{"compound": "tetragonal Ba₂ZrPbO₆", "space_group": "P4/mmm", "method": "PBEsol", "theoretical minimum direct band gap [eV]": 1.451}
{"compound": "α-BeCl2", "space_group": "Ibam", "method": "GW (G0W0@PBE)", "theoretical minimum direct band gap [eV]": 9.435}
{"compound": "trigonal ScGaN₂", "space_group": "P3̄m1", "system": "at the lattice parameters of ScInN₂", "method": "GW (G0W0@PBEsol)", "theoretical minimum direct band gap [eV]": 1.631}
{"compound": "Mo₃S₅Te", "system": "two-dimensional crystal", "method": "PBEsol", "theoretical minimum direct band gap [eV]": 1.694}
{"compound": "orthorhombic GaAl₃N₄", "space_group": "Pmm2", "observed": "Al0.75Ga0.25N (alloy, wurtzite, P63mc): band gap = 5.25 eV (film, 300 K, deep-UV photoluminescence)", "method": "PBE", "theoretical minimum direct band gap [eV]": 3.208}
{"compound": "rhombohedral La₂LuAlO₆", "space_group": "R3̄", "method": "PBE", "theoretical minimum direct band gap [eV]": 4.211}
{"compound": "monoclinic MgPbGe₂N₄", "space_group": "Cm", "system": "at 7.5 GPa", "method": "HSE06@PBE", "theoretical minimum direct band gap [eV]": 2.370}
{"compound": "monoclinic PbSi₅C₆", "space_group": "Cm", "method": "GFN1-xTB (tight binding)", "theoretical minimum direct band gap [eV]": 1.861}
{"compound": "rhombohedral Li₂TaNbS₆", "space_group": "R3", "method": "PBE0@PBE", "theoretical minimum direct band gap [eV]": 2.412}
{"compound": "monoclinic GeSiN₂O", "space_group": "Cc", "system": "-1.5% (001) biaxial strain", "method": "PBE0@PBE", "theoretical minimum direct band gap [eV]": 6.187}
{"compound": "tetragonal Rb₂ScAgCl₆", "space_group": "P4/mmm", "method": "HSE06", "theoretical minimum direct band gap [eV]": 3.702}
{"compound": "tin diselenide (SnSe₂)", "system": "two-dimensional crystal", "method": "LAK", "theoretical minimum direct band gap [eV]": 1.678}